Computed values

[r2SCAN] ScBiSe (P4/nmm): a-axis lattice constant = 3.887 Å, cell length c = 10.20 Å
[r2SCAN] CuRhSnSe4 (Imma), Ti substituting for Rh, 1 in 4: a-axis lattice constant = 7.552 Å, b = 7.628 Å, cell length c = 10.71 Å, average distance from the dopant site to its 6 nearest neighbors = 2.609 Å, ΔV/V (per-atom volumes) = 1.194 %
[r2SCAN] Ca₂Zn₄AlGe₃ (P-4m2), silicon-on-germanium substitution (5-fold site), site fraction 1/12: a-axis lattice constant = 4.169 Å, cell length c = 10.82 Å, average distance from the dopant site to its 5 nearest neighbors = 2.488 Å, ΔV/V (per-atom volumes) = -0.372 %
[r2SCAN] A15 Cr₃Pt (Pm-3n): a-axis lattice constant = 4.637 Å [expt.: a = 4.712 Å (diffraction)]